Computed values

Task: estimate the r2SCAN result for CsCl-type MgPd.
Answer: atomic volume 15.7 Å³ per atom
Experimentally, it has a volume of 15.19 Å³/atom (diffraction).

Q: What does r2SCAN give for In2AlO4 (C2/m)?
A: The atomic volume is 15.6 Å³ per atom.

Task: estimate the r2SCAN+rVV10 result for zinc phosphorus trisulfide (C2/m, No. 12).
Answer: atomic volume 19.8 Å³ per atom

Task: estimate the r2SCAN result for YRu3Te3O18 (R32).
Answer: atomic volume 13.6 Å³ per atom

Q: What does r2SCAN give for Cu5Si2 (P63cm, No. 185)?
A: The atomic volume is 12.1 Å³ per atom.

Task: estimate the r2SCAN+rVV10 result for ZrSnW2N6 (P4/mmm).
Answer: atomic volume 14.1 Å³ per atom

Task: estimate the SCAN result for WTc2O7 (I-4m2, No. 119).
Answer: atomic volume 12.7 Å³ per atom

Task: estimate the r2SCAN+rVV10 result for Nb5Te8 (P2/m, No. 10).
Answer: atomic volume 25.6 Å³ per atom

Task: estimate the r2SCAN+rVV10 result for HfTiSbSe6 (P312, No. 149).
Answer: atomic volume 24.7 Å³ per atom

Q: What does r2SCAN+rVV10 give for MnTiTe2 (Pbcn, No. 60)?
A: The atomic volume is 23.7 Å³ per atom.

Task: estimate the r2SCAN result for Al2B (P-3m1).
Answer: atomic volume 12.6 Å³ per atom

Task: estimate the r2SCAN result for InGe3N5 (Pna21, No. 33).
Answer: atomic volume 13.3 Å³ per atom

Q: What does r2SCAN give for Al2IrO5 (C2/c, No. 15)?
A: The atomic volume is 9.6 Å³ per atom.

Task: estimate the r2SCAN+U result for SrLa2MnO6 (P21/m).
Answer: atomic volume 13.5 Å³ per atom

Task: estimate the r2SCAN result for TiNb5C4 (C2/m, No. 12).
Answer: atomic volume 12.9 Å³ per atom

Task: estimate the r2SCAN+U result for CuCdO2 (C2/m).
Answer: atomic volume 11.9 Å³ per atom

Q: What does r2SCAN+U give for SrCoO2F (P4/nmm)?
A: The atomic volume is 13.7 Å³ per atom.

Q: What does r2SCAN+rVV10 give for ZnNiSb2S5 (Pm, No. 6)?
A: The atomic volume is 23.4 Å³ per atom.

Q: What does HSE06 give for LaTa2NbN6 (Pnma)?
A: The atomic volume is 13.2 Å³ per atom.

Q: What does r2SCAN+rVV10 give for alpha-strontium hafnium selenide?
A: The atomic volume is 26.1 Å³ per atom.

Q: What does r2SCAN+rVV10 give for Al2RhSe5 (P21/m, No. 11)?
A: The atomic volume is 24.1 Å³ per atom.

Task: estimate the r2SCAN+U result for NaLaCu2O4 (I4/mmm, No. 139).
Answer: atomic volume 12.3 Å³ per atom

Task: estimate the r2SCAN+rVV10 result for BiAuHfTe4 (Pmn21).
Answer: atomic volume 31.6 Å³ per atom

Q: What does r2SCAN+rVV10 give for CoAgAs (P4/nmm, No. 129)?
A: The atomic volume is 15.1 Å³ per atom.

Q: What does r2SCAN give for Cu3O2(BO3) (P21/c, No. 14)?
A: The atomic volume is 9.5 Å³ per atom.

Task: estimate the r2SCAN result for Sc2Ti3N6 (C2/m, No. 12).
Answer: atomic volume 11.0 Å³ per atom

Q: What does r2SCAN give for PbZr3O2 (C2/m)?
A: The atomic volume is 17.0 Å³ per atom.

Task: estimate the r2SCAN result for MgFeGa (P4122, No. 91).
Answer: atomic volume 15.4 Å³ per atom

Q: What does r2SCAN+rVV10 give for zirconia (P21/m, No. 11) (no spin)?
A: The atomic volume is 11.7 Å³ per atom.
Experiment gives ZrO2 (P21/c) a volume of 11.72 Å³/atom (diffraction).

Q: What does r2SCAN+rVV10 give for ZrAg4As3 (P21/c, No. 14)?
A: The atomic volume is 18.3 Å³ per atom.

Q: What does r2SCAN+rVV10 give for Y2TaPdS6 (P21/c)?
A: The atomic volume is 19.7 Å³ per atom.

Task: estimate the r2SCAN result for AgGa2ZrO6 (Pc, No. 7).
Answer: atomic volume 11.4 Å³ per atom